crystal  space group  case  method  remark  result  experimental value
IrFe₂Ni  P4/mmm  -  GGA-PBEsol  -  largest on-site spin moment 2.674 μB  -
rock-salt PbTe(001) surface  -  12.9 Å thick film  DFT-LDA  doubtful: it includes the strain energy of another functional's geometry  E_surf 0.3 J/m2  -
WSeTe  Pm  neutral Wᵢ, 24-atom cell, μi = μi(pure element)  DFT-LDA  doubtful: it includes the strain energy of another functional's geometry  defect formation enthalpy ΔHf 4.4 eV  -
alpha-Al2O3  R-3c  neutral Al vacancy, 40-atom cell, O-rich  DFT-LDA  doubtful: it includes the strain energy of another functional's geometry  defect formation enthalpy ΔHf 4.0 eV  -
Ge₅SiN₈  Pm  Se_{N} (site 2 of 8), 1 of 16 replaced  GGA-PBEsol  -  cell parameter a 8.095 Å; unit cell dimension b 3.041 Å; c 8.204 Å; average bond length at the dopant site (3 nearest neighbors) 2.478 Å; ΔV/V (per-atom volumes) 3.199 %  -
YCI  -  2D sheet  GGA-PBEsol  -  cell parameter a 3.834 Å; unit cell dimension b 7.172 Å; mean NN distance 2.238 Å; thickness between the outermost atoms 6.911 Å; mean bond length at the I site for 3-fold coordination 3.105 Å  -
cubic SrSi₂  -  -  AM05  doubtful: it includes the strain energy of another functional's geometry  formation energy per atom -0.5 eV atom⁻¹  SrSi2 (I41/amd): formation enthalpy = -120.9 kJ/mol (298 K, Knudsen effusion mass spectrometry and weight loss)
Sn₄S₃Se₅  Pm  -  PBE+D3(BJ)  -  mean atomic volume 24 Å³/atom  -
Mg₃STe₂  C2/m  -  HSEsol  -  calculated band gap 1.1 eV  -
YScF6  Fm-3m  Zr substituting for Y, 1 in 4  revPBE  -  total magnetization of the cell 1 μB; largest on-site spin moment 0.529 μB  -
MoRu3  P63/mmc  neutral Mo vacancy, 24-atom cell  r2SCAN meta-GGA  -  near-Fermi-level density of states (DOS, window half-width ≈ 0.4 eV) 0.973 states/eV per atom  -
R8 Ge  R-3  -  GGA-PBEsol  -  near-Fermi-level density of states (DOS, window half-width ≈ 0.4 eV) 0.158 states/eV per atom  -